According to r2SCAN, the (210) surface of ZrCoSi (space group Pnma) has a surface energy of 2.17 J/m². According to r2SCAN+rVV10, tetragonal GaSb₃SnZn (space group I4̄2d, no. 122) has a bulk modulus of 52 GPa. According to r2SCAN+U, triclinic O₁₀SrV₄ (space group P1̄, no. 2) has a formation energy of -2.61 eV per atom. At the r2SCAN level, hexagonal BiCHf₂ (space group P6₃/mmc, no. 194) shows a net magnetic moment of 0.00 μB per atom. At the r2SCAN+U level, post-perovskite Fe₂O₃ (space group Cmcm, no. 63) (remark: without LO-TO splitting) shows a highest zone-center phonon frequency of 625 cm⁻¹. In the lab, Fe2O3 (corundum-type alpha, R-3c) shows a highest zone-centre phonon of 614 cm⁻¹ (powder, Raman). According to r2SCAN, hexagonal WC (space group P-6m2) has a volume of 10.4 Å³ per atom. Experimentally, it has a volume of 10.38 Å³/atom (300 K, diffraction). According to r2SCAN+U, trigonal BiCo₂O₆ (space group P3̄1m, no. 162) has a volume of 10.2 Å³ per atom. At the AMSET without the carriers' screening of phonons (r2SCAN's bands fitted to HSE06's, with spin-orbit coupling) level, orthorhombic Br₂NaO₄Sb₃ (space group Amm2, no. 38) shows a share of polar phonons in the pure crystal's scattering of electrons at 600 K of 96 %, a ratio of the best axis's peak power factor with electrons at 600 K by AMSET to the worst axis's at that doping of 59.4, a peak power factor with electrons at 600 K by AMSET along the best axis of 4.1 μW/(cm K²), a conductivity with 10¹⁹ electrons per cm³ at 600 K by AMSET of 10 S/cm and a mobility with 10¹⁹ electrons per cm³ at 600 K by AMSET of 6 cm²/(V s). According to r2SCAN, tetragonal B₂C₂Y (space group P4/mbm, no. 127) has a width of the clear window above the lowest plasmon of 0.00 eV, a width of the hyperbolic range of photon energy of 0.15 eV, a chroma C* of 19, a lightness L* of 58, a redness a* of 17 and a yellowness b* of 9. At the anisotropic Eliashberg theory in r2SCAN level, monoclinic As₂W (space group C2/m, no. 12) shows a superconducting temperature by anisotropic Eliashberg theory in r2SCAN of 2.0 K. At the HSE06 level, ilmenite-type LiNbO₃ (space group R3̄, no. 148) (wavelength: 589) shows a refractive index at 589 nm on HSE06's bands of 2.07 and a birefringence at 589 nm on HSE06's bands of 0.238. At the Boltzmann equation in the hybrid HSE06, with Hg's mass set to 89 level, tetragonal CuHg₂InS₄ (space group I4̄2m, no. 121) (temperature: 300, mass of: Hg, mass: 89.0) shows a mean lattice thermal conductivity at 300 K by the Boltzmann equation in HSE06, with one element's mass changed of 3.10 W/(m K), a lattice thermal conductivity in its best direction at 300 K by the Boltzmann equation in HSE06, with one element's mass changed of 3.20 W/(m K), a lattice thermal conductivity in its worst direction at 300 K by the Boltzmann equation in HSE06, with one element's mass changed of 2.90 W/(m K), a ratio of the best direction's lattice thermal conductivity to the worst's at 300 K by the Boltzmann equation in HSE06, with one element's mass changed of 1.10, a mean lattice thermal conductivity with one isotope of each element at 300 K by the Boltzmann equation in HSE06, with one element's mass changed of 3.11 W/(m K) and a mean width of the phonons, as a share of their frequency, at 300 K by the Boltzmann equation in HSE06, with one element's mass changed of 3.59 %. According to Boltzmann equation in r2SCAN+rVV10, with Ca's mass set to 87.6, hexagonal BCa₃O₃Sb (space group P6₃/mmc, no. 194) (temperature: 300, mass of: Ca, mass: 87.6) has a share of the lattice thermal conductivity that is tunnelling between modes at 300 K by the Boltzmann equation in r2SCAN, with one element's mass changed of 7.43 %, a share of the heat-carrying phonons' scattering that is by four-phonon collisions at 300 K by the Boltzmann equation in r2SCAN, with one element's mass changed of 10.9 %, a free path beyond which half of the heat is carried at 300 K by the Boltzmann equation in r2SCAN, with one element's mass changed of 18.7 nm, a lattice thermal conductivity along a at 300 K by the Boltzmann equation in r2SCAN, with one element's mass changed of 2.39 W/(m K), a lattice thermal conductivity along b at 300 K by the Boltzmann equation in r2SCAN, with one element's mass changed of 2.39 W/(m K) and a lattice thermal conductivity along c at 300 K by the Boltzmann equation in r2SCAN, with one element's mass changed of 2.85 W/(m K). According to r2SCAN, tetragonal Al₄Ca₂Ge₂Ni (space group I4/mmm, no. 139) has a formation energy of -0.60 eV per atom. According to r2SCAN, tetragonal CaHfPt₂ (space group P4/mmm, no. 123) has a formation energy of -1.10 eV per atom. According to HSE06, tetragonal BaCa₃N₄Si (space group I4₁/a, no. 88) has a net magnetic moment of 0.00 μB per atom.